First-principles data

Compound, Space group, Case, Method, Remark, Result, lab value
TiV3O8, #12, shear strain of +0.75% between the [100] and [010] directions, PBEsol, -, magnetic moment 0.25 μB per atom, -
ordered Mg0.125Zn0.875O, #6, uniaxial strain ε = +1.6% along [010], PBE, -, a 5.638 angstrom; lattice parameter b 3.338 angstrom; lattice parameter c 10.51 angstrom; crystallographic density Dx 5.120 g cm⁻³; mean nearest-neighbor separation 1.999 angstrom; shortest Mg nearest-neighbour distance 1.986 angstrom, -
Ge2Ga2Te5, #160, under biaxial strain of -0.75% in the (0001) plane, rev-vdW-DF2, doubtful: the result may have an error that comes from the set-up or the analysis, longest Ge–X distance (X = first-shell neighbor) 3.117 angstrom, -
B1 HfC, -, uniaxial strain ε = +1% along [001], TPSS, -, DOS near EF (about ±0.2 eV) 0.142 states/eV per atom; strain energy per atom 1.803 meV atom⁻¹; uniaxial tensile stress (negative in compression) 4.771 GPa, -
Li6NbAsO8, P2, -, PBEsol, doubtful, harmonic mean of the directional hole effective masses 1.829 m0, -
InGa3Al2P6, Cm, -, revTPSS, doubtful: it includes the strain energy of another functional's geometry, ΔHf -0.39 eV atom⁻¹, -
CuOsCa2O6, Fm-3m, on the lattice of LiOsCa2O6, PBE, doubtful, magnetic moment 0.15 μB per atom, -
Ag6ZnIn, #123, uniaxial strain ε = -1.6% along [100], PET-MAD-S 1.6 (machine-learned potential), -, volume 17.5 Å3/atom, -
NiAg, #221, -, revPBE, -, magnetic moment 0.10 μB per atom, -
ordered In0.25Ga0.5Sc0.25N, #111, uniaxial strain ε = -2% along [100], PBEsol, -, lattice parameter c 4.829 angstrom; crystallographic density Dx 5.686 g cm⁻³; mean nearest-neighbor separation 2.003 angstrom; shortest N nearest-neighbour distance 1.968 angstrom; longest N–X distance (X = first-shell neighbor) 2.140 angstrom; average Poisson strain 0.790 %, -
In3Al4P3As4, #160, under biaxial strain of -0.8% in the (0001) plane, PBEsol, -, a 4.041 angstrom; lattice parameter c 70.35 angstrom; crystallographic density Dx 4.230 g cm⁻³; mean nearest-neighbor separation 2.473 angstrom; shortest In nearest-neighbour distance 2.508 angstrom; longest In–X distance (X = first-shell neighbor) 2.557 angstrom, -
HT-clinoenstatite MgSiO3, -, -, PET-OMat-S (machine-learned potential), -, volume 11.2 Å3/atom, MgSiO3 (Pbca): volume 10.39 Å³/atom (diffraction)
CaCu5-type LaCo5, P6/mmm, -, LAK, -, DOS near EF (about ±0.2 eV) 1.151 states/eV per atom; spin polarisation of the electronic states near the Fermi level -75.09 %; largest local spin magnetic moment μ_spin 1.817 μB, "ordered moment 1.6 μB (for Co, 293 K, time-of-flight neutron powder diffraction)"
TaNbCN, #6, uniaxial strain ε = -3% along [100], PBEsol, -, DOS near EF (about ±0.2 eV) 0.596 states/eV per atom; strain energy per atom 5.841 meV atom⁻¹; uniaxial tensile stress (negative in compression) -4.295 GPa, -
Cu2MnGaSe4, #82, -, PBEsol, -, volume 21.3 Å3/atom, -
ordered HfSi0.75Ge0.25, #10, constrained to the Ti4Si3Ge lattice, r2SCAN, -, DOS near EF (about ±0.2 eV) 0.298 states/eV per atom, -
NbWO4, #65, uniaxial strain ε = -1.6% along [100], PBE, "doubtful: the average over energy may be far from the value at the Fermi level itself, and can even change the other way", DOS near EF (about ±0.2 eV) 0.495 states/eV per atom, -
alpha-SnSe, #62, shear strain of +2.4% between the [001] and [100] directions, rVV10, doubtful, calculated Eg 0.73 eV, "unstrained SnSe (orthorhombic Pnma layered): band gap 0.83 eV (295 K, near-infrared absorption spectroscopy)"
ZnTaNbO6, #102, -, PBEsol, -, volume 11.4 Å3/atom, -
ordered InP0.5As0.5, #29, -, PET-MAD-S 1.6 (machine-learned potential), -, ΔHf -0.24 eV atom⁻¹, -
GaAl2PAs2, #156, uniaxial strain ε = -0.75% along [0001], PBE, -, harmonic mean of the directional hole effective masses 0.186 m0; strain energy per atom 0.545 meV atom⁻¹; uniaxial tensile stress (negative in compression) -0.986 GPa, -
CdCoF4, #65, alternating spin-up and spin-down (110) planes, HSE03, "doubtful: the run may have ended in a false, metastable or unconverged electronic or spin state", calculated Eg 3.17 eV, -
CdSSe4, #31, uniaxial strain ε = -1.6% along [100], LDA, -, harmonic mean of the directional hole effective masses 0.416 m0, -
InP, -, under biaxial strain of +2% in the (001) plane, RPBE, -, calculated lowest direct bandgap 0.593 eV, unstrained InP (F-43m): band gap 1.35 eV (300 K)
CuTe, #225, -, MS2, doubtful: it includes the strain energy of another functional's geometry, ΔE relative to Pmmn 77.62 meV atom⁻¹, -
spinel MgSc2S4, -, relaxed from I41/amd, PBEsol, -, softest optical mode frequency at q = 0 (negative if unstable) 86.54 1/cm, -
SrZn2N2, #164, -, r2SCAN, -, volume 13.5 Å3/atom, -
AlCl3, -, "sheet, +1% biaxial strain in its plane", HSE06@PBE, -, calculated lowest direct bandgap 7.113 eV, -
Cd2ZnTe3, I-4m2, -, PET-MAD-S 1.6 (machine-learned potential), -, volume 32.8 Å3/atom, -
hexagonal Pt2Si, -, uniaxial strain ε = +3.6% along [0001], r2SCAN, -, average Poisson strain -1.231 %, -
ordered Ga0.75Al0.25N, #156, uniaxial strain ε = -1.5% along [0001], revTPSS, -, calculated lowest direct bandgap 2.135 eV, "Ga0.75Al0.25N (alloy, P63mc): band gap 3.95 eV (film, 106 nm, 300 K, spectroscopic ellipsometry)"
B2 TiPt, #221, -, PET-OMat-S (machine-learned potential), -, volume 16.0 Å3/atom, volume 16.26 Å³/atom (diffraction)